Computed values

formula  symmetry  system  theory  remark  result  experimental value
SnOS  P2$_{1}$3  -  r2SCAN meta-GGA  -  V/N 15.7 Å³ per atom  -
Ge4SSe3  Pm  -  DFT (PBE)  -  calculated energy band gap 0.76 eV  GeS0.25Se0.75 (alloy, Pnma): band gap = 1.27 eV (nanostructure, diffuse reflectance)
TaVO$_{5}$  Pm  at 6 GPa  PET-OMat-S (machine-learned potential)  -  V/N 12.1 Å³ per atom  TaVO5 (Pnma) at ambient pressure: volume = 16.19 Å³/atom (diffraction)
CaSn$_{3}$O$_{4}$  -  2D form  DFT (PBE)  doubtful  electron affinity χ 3.25 eV  -
K$_{3}$Na$_{3}$Au$_{6}$As$_{4}$  Cm  -  PET-OMat-S (machine-learned potential)  -  V/N 26.7 Å³ per atom  -
W$_{3}$GeSi$_{5}$  Imm2  +1.6% (001) biaxial strain  PET-MAD-S 1.6 (machine-learned potential)  -  strain energy 8.998 meV per atom; average of the two in-plane principal stresses (tension taken as positive) 6.402 GPa  -
GaB5P6  Cm  -  DFT (PBE)  -  minimum distance from P to its nearest neighbors 1.927 Å; maximum first-shell P–neighbour separation r$_{max}$ 2.253 Å  -
CrO2  P42nm  -  PET-OMat-S (machine-learned potential)  not the ground state  V/N 10.0 Å³ per atom  CrO2 (P42/mnm): volume = 9.50 Å³/atom (diffraction)
TiAg  P4/nmm  on the lattice of TiCu  DFT (PBE)  -  near-Fermi-level density of states (DOS, window half-width ≈ 0.2 eV) 0.467 states/eV per atom; average electron speed at the Fermi level 4.764 10⁵ m/s  -
NaSb  P4/mmm  -  MACE-MPA-0 (machine-learned potential)  -  lowest ω$_{opt}$(Γ) (< 0 if imaginary) 95.76 cm^-1  -
InGaAlN$_{3}$  Cm  -  MACE-MPA-0 (machine-learned potential)  -  bulk modulus B 161 GPa  -
NbV$_{2}$WSi$_{8}$  Pmmm  -  DFT (PBE)  -  near-Fermi-level density of states (DOS, window half-width ≈ 0.4 eV) 0.344 states/eV per atom  -
V$_{3}$Rh$_{2}$PtGa$_{3}$  P$\bar{6}$2m  -  DFT (PBE)  -  V/N 14.3 Å³ per atom  -
GeSi$_{2}$O$_{6}$  C222  +3% (010) biaxial strain  DFT (PBEsol)  -  unit-cell edge length a 5.297 Å; lattice parameter b 8.709 Å; unit cell dimension c 5.839 Å; mass per unit volume 2.771 g cm⁻³; mean nearest-neighbor separation 1.642 Å; minimum distance from Si to its nearest neighbors 1.628 Å  -
ordered Cd$_{0.4}$Zn$_{0.6}$O  R3m  -  MACE-MPA-0 (machine-learned potential)  -  V/N 14.1 Å³ per atom  -
Ca$_{2}$MnSn$_{2}$O$_{7}$  P$\bar{4}$2$_{1}$m  -  r2SCAN meta-GGA  -  magnetic moment per atom 0.00 Bohr magnetons per atom  -